Computed values

MgZn2O3 (I-4m2), -0.75% biaxial strain in the (110) plane by PBEsol → calculated direct band gap 1.363 eV; vs experiment: MgZn2O3 (alloy, P63mc): band gap = 3.99 eV (film, optical transmission)
ScOBr (No. 74) by DD-r²SCANH → calculated direct band gap 6.227 eV
CsAgH2I4 (No. 97), in the CsKH2I4 lattice by HSE06 → calculated direct band gap 1.829 eV
CdS (P3121) by B3LYP (remark: doubtful: the cell's symmetry or starting geometry may have kept it from a lower structure) → calculated direct band gap 2.336 eV; vs experiment: CdS (hexagonal, P63mc): band gap = 2.42 eV
SbP3O4F4 (No. 1), in the SbAs3O4F4 lattice by HSE06+D3(BJ) → calculated direct band gap 4.721 eV
InAlPSb (No. 25) by HSE06 → calculated direct band gap 0.875 eV
Sc2InN3 (No. 139), under biaxial strain of +1.5% in the (001) plane by PBEsol → calculated direct band gap 0.520 eV
Pb2MgSe2Te (No. 71) by HISS+SOC → calculated direct band gap 1.338 eV